Calculated properties

CuCdHgGaS$_{4}$ [I-4]; WC; calculated bandgap energy 0.2 eV
C32H30O8S2 [P-1], at 1.5 GPa; r2SCAN+D3(BJ) (remark: doubtful: the cell isn't fully relaxed); cell volume per atom 9 A^3/atom [experiment: C32H30O8S2 (P-1) at ambient pressure: volume 9.78 Å³/atom (100 K, diffraction)]